Simulation summary

CrTiC$_2$ (space group R$\bar{3}$m, #166) was studied in PBE (remark: doubtful), where its atomic volume equals 9 Å³ per atom.
FeNbSe4 (space group P-6m2) was studied in rev-vdW-DF2, where its atomic volume equals 20 Å³ per atom.
Within PBEsol, Na2SeO3 (space group P321) is found to have an atomic volume of 14 Å³ per atom. Measurements on Na2SeO3 (P21/c) find a volume of 14.03 Å³/atom (293 K, diffraction).
Mg$_3$HgO$_4$ (space group Cmmm, #65) was studied in PBE+D3(BJ), where its atomic volume equals 11 Å³ per atom.
BaSrHfSnO6 (space group F-43m) was studied in PBE, where its atomic volume equals 14 Å³ per atom.
B2 ScAg (space group Pm-3m) was studied in PBEsol, where its atomic volume equals 19 Å³ per atom. Experimentally, it has a volume of 19.86 Å³/atom (diffraction).
Cs$_4$GaNbBr$_{12}$ (space group R$\bar{3}$m, #166) was studied in PBE, where its atomic volume equals 39 Å³ per atom.
Within r2SCAN, Ga$_3$Al$_2$As$_5$ (space group R3m, #160) is found to have an atomic volume of 23 Å³ per atom.
Within SevenNet-0 (machine-learned potential), cubic SrVO$_3$ (space group Pm$\bar{3}$m, #221) (biaxially strained by -2.4% in the (110) plane) is found to have an atomic volume of 12 Å³ per atom. Experiment gives unstrained SrVO3 (Pm-3m) a volume of 11.33 Å³/atom (diffraction).
Within revPBE, rhodium (Rh) (space group Fm$\bar{3}$m, #225) is found to have an atomic volume of 14 Å³ per atom. When it is measured, the volume is 13.75 Å³/atom (diffraction).
Within r2SCAN, Hf2CSi (space group Pmmn) (remark: doubtful) is found to have an atomic volume of 16 Å³ per atom.
Cs$_3$CoBr$_5$ (space group I4/mcm, #140) (biaxially strained by -1% in the (001) plane) was studied in LDA, where its atomic volume equals 35 Å³ per atom. Measurements on unstrained Cs3CoBr5 (I4/mcm) find a volume of 37.39 Å³/atom (diffraction).
Within LDA, Al$_2$Ga$_2$P$_3$As (space group Pm, #6) (uniaxially strained by -0.8% along [100]) is found to have an atomic volume of 21 Å³ per atom.
AlBN$_2$ (space group P$\bar{4}$m2, #115) was studied in PBE, where its atomic volume equals 8 Å³ per atom.
Within PBE, Ru (space group Fm-3m) is found to have an atomic volume of 14 Å³ per atom. When Ru (P63/mmc) is measured, the volume is 13.57 Å³/atom (diffraction).
lanthanum oxyselenide (La$_2$O$_2$Se) (space group P$\bar{3}$m1, #164) was studied in PBE, where its atomic volume equals 21 Å³ per atom. Experiment gives it a volume of 20.44 Å³/atom (diffraction).
GeSSe (space group P$\bar{3}$m1, #164) (biaxially strained by -0.75% in the (0001) plane) was studied in PBE+D3(BJ), where its atomic volume equals 21 Å³ per atom.
Within PBE, IrCo$_3$Si$_4$ (space group R3, #146) (biaxially strained by -3% in the (0001) plane) is found to have an atomic volume of 11 Å³ per atom.
Within LDA, Sn$_5$Si$_3$ (space group P1, #1) is found to have an atomic volume of 25 Å³ per atom.
Li$_2$HfWS$_6$ (space group R3, #146) was studied in PET-MAD-S 1.6 (machine-learned potential), where its atomic volume equals 19 Å³ per atom.
zirconium diantimonide (ZrSb$_2$) (space group Fddd, #70) (biaxially strained by -0.75% in the (100) plane) was studied in PBE, where its atomic volume equals 23 Å³ per atom. When unstrained ZrSb2 (Pnnm) is measured, the volume is 24.13 Å³/atom (diffraction).
MgZnO$_2$ (space group R3m, #160) (biaxially strained by +2.4% in the (0001) plane) was studied in PET-OMAD-S (machine-learned potential), where its atomic volume equals 12 Å³ per atom.
Sn$_2$SbS$_2$Cl$_3$ (space group Cmc2$_1$, #36) was studied in rev-vdW-DF2, where its atomic volume equals 28 Å³ per atom.
Ca$_2$SnTeO$_6$ (space group C2/m, #12) was studied in SevenNet-l3i5 (machine-learned potential), where its atomic volume equals 14 Å³ per atom.